DFT-r2SCAN predicts that Eu$_{3}$Ge$_{5}$ [Cmcm, #63] has a modulus of elasticity in shear of 38.0 GPa, a Young's modulus E of 91.5 GPa, a Poisson coefficient of 0.20, a D$_{calc}$ of 7.30 g/cm^3, a B of 51.5 GPa and a universal elastic anisotropy index of 0.06.
DFT-r2SCAN gives B19 IrW a modulus of elasticity in shear of 195 GPa, a Young's modulus E of 496 GPa, a Poisson coefficient of 0.27, a D$_{calc}$ of 21 g/cm^3, a B of 359 GPa and a universal elastic anisotropy index of 0.13.
DFT-r2SCAN predicts that Zr2Ti2In [I4/mmm] has a modulus of elasticity in shear of 44.3 GPa, a Young's modulus E of 116 GPa, a Poisson coefficient of 0.31, a D$_{calc}$ of 6.37 g/cm^3, a B of 102 GPa and a universal elastic anisotropy index of 0.94.
DFT-r2SCAN predicts that Nd$_{2}$(HPO$_{3}$)$_{3}$·H$_{2}$O [P2$_{1}$/c, #14] has a modulus of elasticity in shear of 28.8 GPa, a Young's modulus E of 73.7 GPa, a Poisson coefficient of 0.28, a D$_{calc}$ of 3.82 g/cm^3, a B of 53.3 GPa and a universal elastic anisotropy index of 0.51.
DFT-r2SCAN gives ZnPtCa [P-62m, #189] a modulus of elasticity in shear of 34.1 GPa, a Young's modulus E of 90.1 GPa, a Poisson coefficient of 0.32, a D$_{calc}$ of 8.50 g/cm^3, a B of 84.0 GPa and a universal elastic anisotropy index of 0.37.
DFT-r2SCAN predicts that KGaSe$_{2}$O$_{6}$ [Pnma, #62] has a modulus of elasticity in shear of 30.3 GPa, a Young's modulus E of 74.3 GPa, a Poisson coefficient of 0.23, a D$_{calc}$ of 4.10 g/cm^3, a B of 38.7 GPa and a universal elastic anisotropy index of 1.6.
DFT-r2SCAN predicts that Ga$_{2}$BaH$_{2}$ [P-3m1, #164] has a modulus of elasticity in shear of 41.3 GPa, a Young's modulus E of 95.5 GPa, a Poisson coefficient of 0.16, a D$_{calc}$ of 5.29 g/cm^3, a B of 44.6 GPa and a universal elastic anisotropy index of 0.87.
DFT-r2SCAN gives In$_{3}$Ru$_{2}$La$_{3}$ [C2/m, #12] a modulus of elasticity in shear of 31.0 GPa, a Young's modulus E of 80.6 GPa, a Poisson coefficient of 0.30, a D$_{calc}$ of 7.74 g/cm^3, a B of 66.7 GPa and a universal elastic anisotropy index of 1.1.
DFT-r2SCAN predicts that dicalcium aluminosilicate (Ca$_{2}$Al$_{2}$SiO$_{7}$) [P2$_{1}$, #4] has a modulus of elasticity in shear of 54.7 GPa, a Young's modulus E of 141 GPa, a Poisson coefficient of 0.28, a D$_{calc}$ of 3.06 g/cm^3, a B of 108 GPa and a universal elastic anisotropy index of 0.52. Experiment gives Ca2Al2SiO7 (alloy, P-421m) a bulk modulus of 106.1 GPa (synchrotron X-ray diffraction). Experiment gives Ca2Al2SiO7 (phase not stated) a density of 3.048 g/cm³ (298 K, tetragonal).
r2SCAN+U gives MoCrF$_{6}$ [R-3, #148] a modulus of elasticity in shear of 30.7 GPa, a Young's modulus E of 69.9 GPa, a Poisson coefficient of 0.14, a D$_{calc}$ of 4.23 g/cm^3, a B of 28.3 GPa and a universal elastic anisotropy index of 4.9.
DFT-r2SCAN predicts that CrMo$_{3}$V$_{4}$ [P4/mmm, #123] has a modulus of elasticity in shear of 63.9 GPa, a Young's modulus E of 173 GPa, a Poisson coefficient of 0.35, a D$_{calc}$ of 8.10 g/cm^3, a B of 194 GPa and a universal elastic anisotropy index of 1.5.
DFT-r2SCAN predicts that AlZrRh$_{2}$ [I4/mmm, #139] has a modulus of elasticity in shear of 76.3 GPa, a Young's modulus E of 203 GPa, a Poisson coefficient of 0.33, a D$_{calc}$ of 8.64 g/cm^3, a B of 196 GPa and a universal elastic anisotropy index of 0.73.
DFT-r2SCAN predicts that Ga$_{4}$Ag$_{4}$Mg$_{3}$ [C2/m, #12] has a modulus of elasticity in shear of 25.4 GPa, a Young's modulus E of 68.5 GPa, a Poisson coefficient of 0.35, a D$_{calc}$ of 6.65 g/cm^3, a B of 72.4 GPa and a universal elastic anisotropy index of 1.6.
DFT-r2SCAN gives Sn$_{5}$SrBa$_{4}$O$_{15}$ [P4/mmm, #123] a modulus of elasticity in shear of 102 GPa, a Young's modulus E of 253 GPa, a Poisson coefficient of 0.24, a D$_{calc}$ of 7.00 g/cm^3, a B of 160 GPa and a universal elastic anisotropy index of 0.00.
DFT-r2SCAN gives Rh$_{5}$La$_{7}$ [C2/m, #12] a modulus of elasticity in shear of 16.9 GPa, a Young's modulus E of 46.3 GPa, a Poisson coefficient of 0.37, a D$_{calc}$ of 7.43 g/cm^3, a B of 58.4 GPa and a universal elastic anisotropy index of 1.3.
DFT-r2SCAN predicts that GaAuS$_{2}$ [Cc, #9] has a modulus of elasticity in shear of 18.5 GPa, a Young's modulus E of 46.4 GPa, a Poisson coefficient of 0.26, a D$_{calc}$ of 6.26 g/cm^3, a B of 28.5 GPa and a universal elastic anisotropy index of 2.0.